{"compound": "Mg2N3P", "space_group": "Cmc21", "system": "uniaxially strained by -0.75% along [001]", "method": "MACE-MPA-0 (machine-learned potential)", "cell volume per atom [Å³/atom]": 11, "measured": "unstrained Mg2N3P (Cmc21): volume 10.87 Å³/atom (diffraction)"}
{"compound": "Cu6GeSe8W", "space_group": "F-43m", "method": "TPSSh", "calculated E_g^dir [eV]": 0.768}
{"compound": "Al7Cu4NiRh2", "space_group": "C2/m", "method": "hybrid DFT (HSE06)", "DOS near E_F (about ±0.4 eV) [states/eV per atom]": 0.209}
{"compound": "Nb3Si2", "space_group": "P4/mbm", "system": "external pressure of 5 GPa", "method": "DFT (r2SCAN)", "remark": "doubtful: the average over energy may be far from the value at the Fermi level itself, and can even change the other way", "DOS near E_F (about ±0.2 eV) [states/eV per atom]": 0.633}
{"compound": "Mg3Pt2In2", "space_group": "R-3m", "method": "DFT (r2SCAN)", "ΔE_f [eV per atom]": -0.6}
{"compound": "Al3As2In3Sb4", "space_group": "P3m1", "method": "DFT-PBEsol", "bulk elastic modulus [GPa]": 51}
{"compound": "AgCu3Si2Te8Zn2", "space_group": "C2", "system": "under biaxial strain of -0.5% in the (010) plane", "method": "GLLB-SC", "calculated E_g^dir [eV]": 0.772}
{"compound": "Mg2Al2ZnS6", "space_group": "C2/m", "method": "PET-OMat-S (machine-learned potential)", "minimum optical phonon frequency ω_min at the Γ point (imaginary modes negative) [cm⁻¹]": 56.67}
{"compound": "NbNiTa", "space_group": "P4/nmm", "method": "LAK", "DOS near E_F (about ±0.2 eV) [states/eV per atom]": 0.876}
{"compound": "Zr4Fe2Pt2SbAs3", "space_group": "C2", "system": "-1.5% biaxial strain in the (100) plane", "method": "PET-MAD-S 1.6 (machine-learned potential)", "strain energy E_s [meV atom⁻¹]": 6.231, "average in-plane normal stress (+ tensile, − compressive) [GPa]": -3.596}
{"compound": "CoNRhSr2", "space_group": "P4/mmm", "method": "DFT-PBEsol", "degree of spin polarisation around E_F [%]": -68.72, "Hill-averaged shear modulus G_H [GPa]": 35.66, "E_VRH [GPa]": 91.54, "single-crystal elastic constant C11 [GPa]": 112.7, "single-crystal elastic constant C12 [GPa]": 21.85, "single-crystal elastic constant C13 [GPa]": 31.18}
{"compound": "Au4Mg3", "space_group": "Immm", "method": "optB88-vdW", "DOS near E_F (about ±0.2 eV) [states/eV per atom]": 0.272}